According to LDA, a two-dimensional crystal of Cu<sub>2</sub>MnBr<sub>6</sub> (under an in-plane biaxial strain of +3%) has a net moment of 0.33 μB/atom.
At the PBEsol level, L11 NiCu (R-3m) (remark: doubtful) shows a density of states within about 0.2 eV of the Fermi level of 0.845 states/eV per atom and a Drude plasma energy (along c) of 4.543 eV.
At the LDA level, V<sub>3</sub>PdCu<sub>3</sub>In (P4mm) shows a density of states within about 0.2 eV of the Fermi level of 0.764 states/eV per atom.
At the HSE06@PBE level, Hf<sub>2</sub>GeSiO<sub>8</sub> (Pm) shows a calculated smallest direct gap of 4.465 eV.
According to vdW-DF-cx, WN (P6<sub>3</sub>/mmc) has a density of states at the Fermi level of 0.305 states/eV per atom.
When SiC (P63mc) is measured, the formation enthalpy is -0.338 eV/atom (6H, 298 K). At the r2SCAN level, 6H-SiC (P6<sub>3</sub>mc) (P63mc starting geometry (form 2)) (remark: doubtful: it includes the strain energy of another functional's geometry) shows an energy of formation of -0.35 eV/atom.
According to PET-OMAD-S (machine-learned potential), WCrSi<sub>4</sub> (Cmmm) (under biaxial strain of +1.6% in the (001) plane) has an energy relative to the unstrained cell of 10.09 meV/atom and a mean in-plane stress, positive in tension of 7.693 GPa.
According to PBE, InAlS<sub>3</sub> (R-3c) has a volume of 19.8 Å³/atom.
At the r2SCAN level, La<sub>2</sub>SnN<sub>2</sub>S<sub>2</sub> (P-6m2) shows an energy of formation of -1.00 eV/atom.
According to PBEsol, WMoO<sub>6</sub> (P4mm) ((001) biaxial strain, ε<sub>∥</sub> = +2%, ε<sub>⊥</sub> = 0) has a mean distance to the nearest neighbour of 1.824 Å and a longest distance from Mo to its first shell of neighbours of 1.920 Å.
Measurements on BaTiS3 (P63/mmc) find a volume of 22.92 Å³/atom (diffraction). According to SevenNet-0 (machine-learned potential), hexagonal BaTiS<sub>3</sub> (P6<sub>3</sub>/mmc) has a volume of 23.6 Å³/atom.
According to PW91, Al<sub>3</sub>As<sub>2</sub>Sb (P3m1) has a hole mass (harmonic mean over directions) of 0.234 m_e.
According to PBE, Zn<sub>2</sub>In<sub>2</sub>O<sub>5</sub> (P6<sub>3</sub>/mmc) has a volume of 13.5 Å³/atom.
At the PBEsol level, CdZnSn<sub>2</sub>O<sub>6</sub> (R3) (under biaxial strain of +3% in the (10-10) plane) shows a volume of 12.6 Å³/atom.
At the GFN1-xTB (tight binding) level, In<sub>4</sub>PAs<sub>2</sub>Sb (R3m) shows a volume of 29.1 Å³/atom.
At the PBEsol level, Li<sub>2</sub>PdH<sub>2</sub> (I4/mmm) shows a density of states within about 0.2 eV of the Fermi level of 0.091 states/eV per atom, a Drude plasma energy (mean over directions) of 3.374 eV, a Drude plasma energy (in the basal plane) of 4.059 eV, a Drude plasma energy (along c) of 1.090 eV, a resistivity times mean free path, ρλ (mean over directions) of 33.15 10⁻¹⁶ Ω m² and a resistivity times mean free path, ρλ (in the basal plane) of 23.04 10⁻¹⁶ Ω m².